{"formula": "SnAs2S2Te2", "sg": "I-4m2", "xc": "PET-MAD-S 1.6 (machine-learned potential)", "formation energy from the elements [eV per atom]": 0.12}
{"formula": "Fe₂CoPd", "sg": "P4/mmm", "xc": "SevenNet-l3i5 (machine-learned potential)", "remark": "doubtful: it relaxed to a cell whose proportions differ from the given one's by over 8%", "formation energy from the elements [eV per atom]": -0.11}
{"formula": "MoNbCo6", "sg": "P4/mmm", "xc": "PBE", "remark": "doubtful: it includes the strain energy of another functional's geometry", "formation energy from the elements [eV per atom]": -0.04}
{"formula": "GeRuSe₄", "sg": "Cmmm", "xc": "PBE", "formation energy from the elements [eV per atom]": 0.01}
{"formula": "BaZrIn₃Sn₃", "sg": "P4mm", "xc": "PBE", "formation energy from the elements [eV per atom]": -0.24}
{"formula": "SrMnSO₂", "sg": "P4/mmm", "xc": "r2SCAN", "remark": "doubtful: it includes the strain energy of another functional's geometry", "formation energy from the elements [eV per atom]": -1.83}
{"formula": "TiZrMoSi6", "sg": "P2", "xc": "PBEsol", "formation energy from the elements [eV per atom]": -0.62}
{"formula": "Na2H2OTe", "sg": "Pm", "xc": "LDA", "formation energy from the elements [eV per atom]": -0.89}
{"formula": "Pb₂SnTiO₆", "sg": "P4mm", "xc": "r2SCAN", "remark": "doubtful: it includes the strain energy of another functional's geometry", "formation energy from the elements [eV per atom]": -2.05}
{"formula": "Ag₃Co", "sg": "Imm2", "xc": "WC", "formation energy from the elements [eV per atom]": 0.35}
{"formula": "pyrite IrO₂", "xc": "revPBE", "remark": "doubtful: it includes the strain energy of another functional's geometry", "formation energy from the elements [eV per atom]": -0.47, "experiment": "IrO2 (P42/mnm): formation enthalpy -0.8298 eV/atom"}
{"formula": "Zr₂CN", "sg": "P3̄m1", "xc": "PBE", "formation energy from the elements [eV per atom]": -1.36}
{"formula": "Na₄MgTe₂Cl₂", "sg": "I4/mmm", "xc": "PBE", "formation energy from the elements [eV per atom]": -1.19}
{"formula": "LiBaP", "sg": "P6̄2m", "xc": "LDA", "formation energy from the elements [eV per atom]": -0.91}
{"formula": "PbHf₃C₂Ge₂", "sg": "Cmm2", "xc": "PET-MAD-S 1.6 (machine-learned potential)", "formation energy from the elements [eV per atom]": 0.07}
{"formula": "ordered Ge₀.₇₅Si₀.₂₅O₂", "sg": "C2/m", "xc": "SevenNet-l3i5+D3(BJ) (machine-learned potential)", "formation energy from the elements [eV per atom]": -1.96}
{"formula": "YTaO₄", "sg": "P4̄m2", "xc": "PBE", "remark": "doubtful: it includes the strain energy of another functional's geometry", "formation energy from the elements [eV per atom]": -3.11, "experiment": "YTaO4 (M' monoclinic, P2/c): formation enthalpy -2067 kJ/mol (powder, 298 K, oxide melt solution calorimetry with literature oxide enthalpies)"}
{"formula": "NiAuIn", "sg": "P3m1", "xc": "PBE", "remark": "doubtful: it includes the strain energy of another functional's geometry", "formation energy from the elements [eV per atom]": -0.02}
{"formula": "Li₂PdH₄", "sg": "I4/mmm", "xc": "PBE", "formation energy from the elements [eV per atom]": -0.36}
{"formula": "γ-TaNO", "xc": "PBE", "remark": "doubtful: it includes the strain energy of another functional's geometry", "formation energy from the elements [eV per atom]": -1.91}
{"formula": "M-type LuTaO4", "sg": "C2/c", "xc": "MS2", "remark": "doubtful: it includes the strain energy of another functional's geometry", "formation energy from the elements [eV per atom]": -3.36}
{"formula": "MoReTe4", "sg": "P-6m2", "xc": "r2SCAN", "remark": "doubtful: it includes the strain energy of another functional's geometry", "formation energy from the elements [eV per atom]": -0.05}
{"formula": "Pb₃Zr₂TiO₉", "sg": "Pm", "xc": "SevenNet-0+D3(BJ) (machine-learned potential)", "formation energy from the elements [eV per atom]": -2.47}
{"formula": "Na6CS", "sg": "P-6m2", "xc": "PBE+D3(BJ)", "remark": "doubtful: it includes the strain energy of another functional's geometry", "formation energy from the elements [eV per atom]": 0.10}